Simulation summary

* In3Te (#166): HSE06 hybrid DFT (remark: doubtful: it includes the strain energy of another functional's geometry) formation energy per atom -0.13 eV/atom
* In3As2Sb (#31): PET-MAD-S 1.6 (machine-learned potential) formation energy per atom -0.32 eV/atom
* CsZnI3 (#36), external pressure of 6 GPa: r2SCAN meta-GGA unit-cell edge length a 8.056 Å, lattice constant b 13.04 Å, unit-cell edge length c 6.417 Å, mass per unit volume 5.703 g/cm^3, average nearest-neighbor distance 2.768 Å, min. Zn–1NN distance 2.532 Å
* ZrWN2 (P-6): TPSS (remark: doubtful: it includes the strain energy of another functional's geometry) formation energy per atom -1.03 eV/atom
* InAl3Ga3P4Sb3 (#8): DFT (PBEsol) polycrystalline shear modulus in the Voigt-Reuss-Hill approximation 36.44 GPa, VRH Young's modulus 92.10 GPa, highest Gamma-point phonon wavenumber of the calculated cell 419.1 cm⁻¹, E_mix (ref. InGa6P4Sb3 and InAl6P4Sb3, both Cm) 2.080 meV per atom, polycrystalline Poisson's ratio ν (Hill average) 0.264, calculated Vickers hardness (empirical relation) 5.502 GPa
* MgCdZnTeSe2 (#6): r2SCAN+rVV10 hole eff. mass (directional harmonic avg.) 0.356 mₑ, E_mix (ref. MgCdZnTe3 and MgCdZnSe3, both R3m) 11.46 meV per atom
* Al3SbTe2 (#71): DFT (PBEsol) formation energy per atom -0.18 eV/atom
* SrMg2TeO6 (#148): DFT (PBEsol) static εr 11.9
* indium titanate (#63): r2SCAN meta-GGA hole eff. mass (directional harmonic avg.) 1.478 mₑ
* Rh2CuAl3 (#65): r2SCAN-L mean atomic volume 13.3 Å³/atom
* barium hexafluoroplumbate(IV) (#166): DFT-LDA mean atomic volume 14.8 Å³/atom [measured: volume 15.08 Å³/atom (diffraction)]
* ScZrTi2P2 (#107): PET-OMat-S (machine-learned potential) formation energy per atom -1.16 eV/atom